Calculated properties

compound	space group	system	method	remark	result	experimental value
La2NiHfO6	P4/mmm	-	MACE-MPA-0 (machine-learned potential)	-	lowest optical phonon frequency at Γ (imaginary shown as negative) -109.3 cm⁻¹	-
Pb3TiZr2O9	Cmmm	under 6 GPa pressure	GGA-PBEsol	-	atomic volume 13.1 Å³/atom	-
trigonal Cs3Sb2Br9	P-3m1	+2% uniaxial strain along [1-100], other dimensions held	GGA-PBE	-	calculated lowest direct bandgap 2.038 eV	unstrained Cs3Sb2Br9 (trigonal, P-3m1): optical gap = 2.3 eV
Li2PtH4	I4/mmm	-	GGA-PBEsol	-	Voigt–Reuss–Hill shear modulus 16.25 GPa; Hill-averaged Young's modulus 42.38 GPa; c11 94.37 GPa; c12 9.07 GPa; c13 12.52 GPa	-
L10 AuCu	P4/mmm	-0.5% isotropic strain within the (001) plane	LDA	doubtful	mean Fermi speed 10.13 10⁵ m/s; strain energy Es 0.350 meV/atom	-
WTiN2	P-3m1	on the lattice of WMoN2	LDA	-	near-Fermi-level density of states (DOS, window half-width ≈ 0.2 eV) 0.215 states/eV per atom; mean Fermi speed 4.059 10⁵ m/s	-
YLuAl2O6	P-3m1	-	GGA-PBE	-	reciprocal of the direction-averaged inverse hole effective mass 1.198 m0	-
Ga5AlN6	Cm	-	GGA-PBE	-	calculated band gap Eg 2.06 eV	-
YTaO4	P-4m2	-	r²SCAN	-	formation energy per atom -3.37 eV atom⁻¹	YTaO4 (M' monoclinic, P2/c): formation enthalpy = -2067 kJ/mol (powder, 298 K, oxide melt solution calorimetry with literature oxide enthalpies)
Ti2NbCu3	P3m1	-	PET-OMat-S (machine-learned potential)	without LO-TO splitting	maximum zone-center phonon frequency (no LO-TO splitting) 246 cm⁻¹	-
Sn6MgZnO8	-	sheet, +2% biaxial strain in its plane	HSE	doubtful	ionization potential 5.37 eV	-
TaN	P6_3/mmc	constrained to the MoN lattice	GGA-PBE	-	near-Fermi-level density of states (DOS, window half-width ≈ 0.2 eV) 0.267 states/eV per atom	-
RbAuC2N2	R-3	+1.6% equibiaxial strain in (0001), other strain components zero	revPBE	-	calculated band gap Eg 3.80 eV	-
Al2PAs	P-4m2	-	GGA-PBEsol	-	ΔE (vs. Cm phase) -0.47 meV/atom	-
ordered Sr0.5Ba0.5Hf0.5Ti0.5O3	P4/mmm	-	GGA-PBEsol	-	atomic volume 13.1 Å³/atom	-
Rb2Ag4Mn2O5	P2_1/c	-	r²SCAN	-	largest single-site spin moment (m_max) 4.380 μB	-
Ru7B3	P6_3mc	-	r²SCAN	-	lattice parameter a 7.468 Å; length of lattice vector c 4.710 Å; theoretical density 10.80 g/cm^3; mean distance to the closest neighbouring atom 2.132 Å; minimum distance from Ru to its nearest neighbors 2.123 Å; distance from ruthenium to the furthest atom in its first coordination sphere 2.194 Å	a = 7.467, c = 4.71 Å (diffraction), density = 10.789 g/cm³ (X-ray)
Sc2AlIn3N6	P2/m	-	r²SCAN	-	formation energy per atom -0.86 eV atom⁻¹	-
LaLuO3	P3m1	+2.4% biaxial strain in the (0001) plane	GW (G0W0 from PBE)	doubtful: the result may have an error that comes from the set-up or the analysis	calculated band gap Eg 5.29 eV	unstrained LaLuO3 (perovskite, Pnma): optical gap = 5.6 eV
AlY6Li	P-6m2	-	r²SCAN	-	atomic volume 28.5 Å³/atom	-
ordered AlSe0.5S0.5	P-6m2	constrained to the Ga2SeS lattice	HSE06@PBE	-	calculated band gap Eg 1.74 eV	-
Cu2TlS2	I4/mmm	-	r²SCAN	-	theoretical density 6.834 g/cm^3; mean distance to the closest neighbouring atom 2.535 Å; lattice parameter a 3.761 Å; length of lattice vector c 13.59 Å; average S-site bond length (4 nearest neighbors) 2.335 Å	a = 3.777, c = 13.379 Å
Ge3P4	P6_3/m	-	TPSS	doubtful: it includes the strain energy of another functional's geometry	formation energy per atom 0.25 eV atom⁻¹	-
ordered Mg0.25Zn0.75Cl2	Immm	-	AM05	doubtful: it includes the strain energy of another functional's geometry	formation energy per atom -1.18 eV atom⁻¹	-